Benchmark for K2VO2(PO4) (P21/c)

Volume
- calculated, DFT-r2SCAN: 16.16 Å³/atom
- experiment: 16.20 Å³/atom (296 K, diffraction)